When CIN (#160) (at 2 GPa) is calculated with HSE06+D3, the mean electron effective mass is 0.78 m_e.
When Ru2BiO6 (P-31m) (+3% biaxial strain in the (0001) plane, other dimensions held) is calculated with OFR2, the energy relative to the unstrained cell is 26.14 meV/atom and the mean in-plane stress, positive in tension is 10.83 GPa.
When Ta₂MnAu₉ (#123) is calculated with PET-OMat-S (machine-learned potential), the bulk modulus is 131 GPa.
We ran EV93 on Ir2Cu (P2/m) and found that its density of states within about 0.2 eV of the Fermi level is 1.161 states/eV per atom.
We ran PET-OMat-S (machine-learned potential) on Te₂SeSO₈ (#8) (+1% [010] uniaxial strain) and found that its volume is 16.4 Å³/atom.
When Ta₄Ir (#87) is calculated with SevenNet-0 (machine-learned potential), the elastic constant C44 is 35.44 GPa, the Poisson's ratio (Hill average) is 0.444, the longitudinal speed of sound in a polycrystal is 3.785 km/s, the transverse speed of sound in a polycrystal is 1.200 km/s and the elastic Debye temperature is 156.7 K.
When Ba2SrScO6 (Fm-3m) is calculated with r²SCAN, the density is 4.925 g/cm³, the mean distance to the nearest neighbour is 2.293 Å, the lattice constant a is 8.788 Å and the mean distance from the Sc site to its 6 nearest neighbours is 2.052 Å.
When molybdenum (Mo) (#229) (+2.4% [001] uniaxial strain) is calculated with SG4, the volume is 15.5 Å³/atom. In the lab, unstrained Mo (Im-3m) shows a volume of 15.58 Å³/atom (diffraction).